{"compound": "In1 Pd2 Zn1", "space_group": "P4/mmm, tetragonal", "system": "neutral vacant In site, 32-atom supercell, elemental reference states", "method": "HSE06", "remark": "doubtful: it includes the strain energy of another functional's geometry", "ΔEf [eV]": 1.31}
{"compound": "Zr3Ta5C8", "space_group": "Cm", "method": "rMS-RPBEl", "DOS near EF (about ±0.4 eV) [states/eV per atom]": 0.271}
{"compound": "(001) Fe surface", "space_group": "Fm-3m, cubic", "system": "10.2 Å thick film", "method": "r²SCAN", "remark": "doubtful", "work function [eV]": 4.99, "measured": "Fe (Im-3m): work function 4.67 eV ((001) face)"}
{"compound": "In6N2P3As", "space_group": "Cm", "system": "Te substituting for As, 1 in 4", "method": "mBEEF", "calculated energy gap between occupied and unoccupied states [eV]": 0.000}
{"compound": "Au2 Ga1 Mn1", "space_group": "Pmmm, orthorhombic", "system": "neutral antisite Ga on the Mn sublattice, 32-atom supercell, elemental reference states", "method": "PET-OMat-S (machine-learned potential)", "ΔEf [eV]": -0.01}
{"compound": "Ti3VO8", "space_group": "Immm", "method": "r²SCAN", "atomic volume [Å³/atom]": 10.3}
{"compound": "Rh5 V3", "space_group": "Amm2, orthorhombic", "system": "neutral vacant vanadium site (site 1 of 3), simulation box of 32 atoms", "method": "r²SCAN", "DOS near EF (about ±0.4 eV) [states/eV per atom]": 0.832, "spin polarisation of the electronic states near the Fermi level [%]": 15.06, "net μ_spin per cell [Bohr magnetons]": 9.867, "largest local magnetic moment (spin contribution) [Bohr magnetons]": 1.392}
{"compound": "Tl3Cd2I7", "space_group": "Pbam", "system": "(010) surface, 7.4 Å film", "method": "r²SCAN", "calculated smallest valence-to-conduction band gap at the same k-point [eV]": 2.646}